## Y<sub>2</sub>FrF<sub>7</sub> [Cmmm], O-on-F substitution (OF) (site 2 of 3), 1 of 21 replaced
GGA-PBEsol results
ΔE<sub>sub</sub>: 4.23 eV

## CoMoSi [F-43m], (110) surface plane, slab thickness = 3.9 Å
GGA-PBEsol results
mean distance to the closest neighbouring atom: 2.248 Å
slab thickness d between the centres of the outermost atoms: 2.016 Å
shortest interatomic distance d<sub>min</sub>: 2.209 Å

## Al<sub>2</sub>Ca<sub>3</sub>O<sub>6</sub> [I4/mmm], S-on-O substitution (SO) (next to 1 Al), 1 of 30 replaced
HSE results
remark: doubtful: it includes the strain energy of another functional's geometry
ΔE<sub>sub</sub>: 3.19 eV

## NbMoN2 [P-31m]
GGA-PBEsol results
bulk elastic modulus: 355 GPa

## ZnCu<sub>6</sub>Au<sub>5</sub> [Immm]
HSE results
calculated bandgap energy: 0.00 eV

## PdScSi [Pnma], Sn-on-Si substitution (SnSi), 1 of 8 replaced
MACE-MPA-0 (machine-learned potential) results
ΔE<sub>sub</sub>: 0.84 eV

## Bi<sub>2</sub>GeO<sub>5</sub> [Cmc2<sub>1</sub>]
r²SCAN results
a-axis lattice constant: 15.73 Å
lattice constant b: 5.521 Å
c: 5.400 Å
density: 8.079 g/cm^3
mean distance to the closest neighbouring atom: 1.962 Å
average distance from Bi to its 6 nearest neighbors: 2.380 Å
lab value: a = 15.667, b = 5.493, c = 5.376 Å (diffraction, on the paper's own axes)

## Pb4Sn3S5Se2 [Cm], neutral Pb-on-Sn antisite (site 3 of 3), 42-atom cell
r2SCAN-L results
calculated widest band gap in the vicinity of the Fermi level: 0.204 eV
calculated energy of the lowest unoccupied state relative to the highest occupied state: 0.204 eV